BaSrNi2Si2 (space group P4mm); HSE; theoretical E_gap: 0.00 eV
Sn2GeSi5 (space group No. 111); HISS; theoretical E_gap: 1.08 eV
RbK4CuO2Te (space group No. 123), lattice fixed to that of RbK4CuO2Se; HSE; theoretical E_gap: 2.59 eV
LuSc3O6 (space group No. 146), lattice fixed to that of LaSc3O6; GGA-PBEsol; theoretical E_gap: 4.11 eV
RhPtZnIn (space group No. 47); AM05; theoretical E_gap: 0.00 eV
CsClF6 (space group R-3m), +2% uniaxial strain along [11-20]; WC; theoretical E_gap: 3.30 eV
Nb4GePN2 (space group P-6m2); HSE; theoretical E_gap: 0.00 eV
Cs4AuCuAs2 (space group No. 12), at 4 GPa; DD-r2SCANH; theoretical E_gap: 1.56 eV
GaAlTeS2 (space group No. 36); DFT-LDA; theoretical E_gap: 0.70 eV
orthorhombic tin monosulfide (space group No. 62), under uniaxial strain of -0.75% in the [010] direction; B3PW91; theoretical E_gap: 1.88 eV [observed: unstrained SnS (Pnma): band gap = 1.08 eV (300 K, optical absorption)]
YSF (yttrium fluorosulfide) (space group No. 62), -3% (001) biaxial strain; GGA-PBEsol; theoretical E_gap: 2.83 eV
TiTaNbRh (space group No. 216); r²SCAN; theoretical E_gap: 0.00 eV
Ga3AlP2Sb2 (space group No. 156), under uniaxial strain of -1% in the [11-20] direction; DFT-LDA; theoretical E_gap: 0.00 eV
Pt2Mo-type VNi2 (space group No. 71), +1.6% (010) biaxial strain; GGA-PBEsol; theoretical E_gap: 0.00 eV
InGa2TeSe2 (space group No. 156), +2.4% (0001) biaxial strain; HSE06+D3(BJ); theoretical E_gap: 0.46 eV
BaFe2C2 (space group No. 139), +1.5% (001) biaxial strain; HSE; theoretical E_gap: 0.00 eV
fluorite-type PtIn2, under uniaxial strain of +1.5% in the [110] direction; HSE; theoretical E_gap: 0.00 eV
YSH (space group P63/mmc), +2% biaxial strain in the (11-20) plane, other dimensions held; HSE; theoretical E_gap: 2.90 eV
Rb2Te5 (space group No. 12); mTASK; theoretical E_gap: 1.09 eV
Ca2GaAl (space group Cmcm); HSE; theoretical E_gap: 0.00 eV
V4TeSe (space group Imma); HSE06+D3(BJ); theoretical E_gap: 0.00 eV
Sr2BiSbO6 (space group No. 148); DD-RSH-CAM; theoretical E_gap: 4.26 eV
ZnAl2Se4 (space group I-42m); GGA-PBEsol; theoretical E_gap: 2.00 eV [observed: ZnAl2Se4 (I-4): band gap = 3.52 eV (13 K, optical energy gap)]
CrIr3 (space group No. 221), under uniaxial strain of +1% in the [111] direction; GGA-PBEsol; theoretical E_gap: 0.00 eV